* CoFe$_{4}$SiB$_{2}$ in I4/mcm, No. 140: r2SCAN net magnetization 1.26 μ_B/atom; vs expt.: CoFe4SiB2 (alloy, tetragonal Cr5B3 type, I4/mcm): saturation moment per atom 0.905 μB (5 K, SQUID magnetometry)
* ScB3S6 in P-31c: r²SCAN+rVV10 calculated density 1.99 g/cm3, cohesive energy of the solid 4.99 eV atom⁻¹
* InFe$_{2}$O$_{4}$ in Cm, No. 8: r²SCAN+U bulk modulus 165 GPa
* NbRhF$_{8}$ in C2/m, No. 12: r²SCAN+rVV10 calculated density 4.70 g/cm3, ΔE vs. competing phases 187 meV/atom, cohesive energy of the solid 4.53 eV atom⁻¹
* PtLaP in P6$_{3}$/mmc, No. 194: r2SCAN formation energy -1.55 eV atom⁻¹
* PdCoFe$_{2}$ in Fm$\bar{3}$m, No. 225, (1 1 0) slab: r2SCAN γ$_{surf}$ 1.82 J/m2
* KP$_{3}$I$_{4}$ in P$\bar{1}$, No. 2: r²SCAN+rVV10 calculated density 3.82 g/cm3, cohesive energy of the solid 2.59 eV atom⁻¹
* Mn$_{2}$Ba$_{3}$As$_{2}$Te$_{2}$ in Pnma, No. 62: HSE06 calculated minimum direct energy gap 1.90 eV, calculated band gap with SOC 1.82 eV
* ZnMg$_{3}$Sr$_{2}$P$_{4}$ in C2/m, No. 12: LAK calculated density 3.19 g/cm3, ΔE vs. competing phases 5 meV/atom
* MnSrO$_{2}$ in P3m1, No. 156: r²SCAN+U shear modulus of elasticity 32 GPa, Young's modulus of elasticity 87 GPa
* V$_{2}$IrO$_{7}$ in Pa$\bar{3}$, No. 205: r²SCAN+rVV10 highest magnetic moment on any atom 0.43 Bohr magnetons, μ_0M_s 0.07 T, absolute spin polarisation at the Fermi level 99 %, energy change from FM to the most stable non-FM ordering 10 meV per magnetic atom
* Sr3ZrO5 in Immm: r2SCAN V/N 16.1 Å3/atom
* GaBe$_{2}$CuSe$_{4}$ in I$\bar{4}$, No. 82: HSE06 calculated E$_{g}$ 2.49 eV
* Ir$_{3}$TiO$_{8}$ in Immm, No. 71: r2SCAN bulk modulus 281 GPa
* Ca$_{2}$Bi$_{2}$P$_{3}$O$_{12}$Cl in P1, No. 1: r²SCAN+rVV10 formation energy -2.50 eV atom⁻¹
* Li2CdSnGe in Imma, (010) surface: r2SCAN γ$_{surf}$ 0.51 J/m2